{"formula": "ordered Hf0.5Zr0.5Se2", "sg": "#164", "case": "shear strain of +1.2% between the [1-100] and [11-20] directions", "xc": "PBE+D3(BJ)", "lowest zone-centre optic mode frequency (negative when imaginary) [cm⁻¹]": 26.61}
{"formula": "Be4La2YScO10", "sg": "#1", "case": "uniaxial [001] strain of -1%", "xc": "PBEsol", "lattice parameter a [angstrom]": 5.131, "b-axis lattice constant [angstrom]": 5.187, "unit-cell parameter c [angstrom]": 7.162, "density ρ [g cm⁻³]": 5.301, "average nearest-neighbor distance [angstrom]": 1.754, "shortest O–neighbor distance in the first coordination shell [angstrom]": 1.583}
{"formula": "CsCl-type AgMg", "xc": "PBE", "elastic constant C44 [GPa]": 48.91, "Poisson's ratio from the Hill-averaged bulk and shear moduli": 0.305, "vL (polycrystal) [km/s]": 4.158, "polycrystalline transverse sound velocity [km/s]": 2.201, "Debye temperature from elastic constants [K]": 276.9, "experiment": "C44 = 48 GPa (B2, single crystal, 298 K)"}
{"formula": "CsSe2O6", "sg": "Fd-3m", "xc": "r2SCAN+D4", "cell volume per atom [A^3/atom]": 13}
{"formula": "SnGe2SiO8", "sg": "#65", "xc": "MACE-MPA-0+D3(BJ) (machine-learned potential)", "bulk modulus B0 [GPa]": 225}
{"formula": "rocksalt scandium nitride", "case": "(001) biaxial strain, ε∥ = -3%, ε⊥ = 0", "xc": "PBEsol", "remark": "without LO-TO splitting", "highest Γ-point phonon frequency [cm⁻¹]": 398, "experiment": "ScN (Fm-3m): highest zone-centre phonon = 340.7 cm⁻¹ (film, spectroscopic ellipsometry)"}
{"formula": "ilmenite-type lithium metaarsenate", "xc": "MACE-MPA-0 (machine-learned potential)", "cell volume per atom [A^3/atom]": 10, "experiment": "volume = 9.48 Å³/atom (diffraction)"}
{"formula": "Hf2TiCN2", "sg": "#156", "xc": "SevenNet-l3i5 (machine-learned potential)", "bulk modulus B0 [GPa]": 233}
{"formula": "PbSrTi2O6", "sg": "#123", "case": "shear strain of +1.5% between the [110] and [001] directions", "xc": "PBE", "calculated direct band gap [eV]": 2.016}
{"formula": "NaSrIn3P4", "sg": "P-43m", "xc": "PBEsol", "harmonic mean of the directional hole effective masses [m₀]": 0.171, "G_VRH [GPa]": 11.54, "aggregate Young's modulus Y (VRH) [GPa]": 32.09, "elastic constant C11 [GPa]": 70.95, "elastic constant C12 [GPa]": 37.64}
{"formula": "B2 CdAu", "sg": "#221", "xc": "PBEsol", "cell volume per atom [A^3/atom]": 18, "experiment": "volume = 18.30 Å³/atom (diffraction)"}
{"formula": "Cu2SbI", "sg": "P3m1", "case": "on the lattice of Cu2SbBr", "xc": "PBE+D3(BJ)", "D(E) averaged from about 0.4 eV below to about 0.4 eV above EF [states/eV per atom]": 0.412}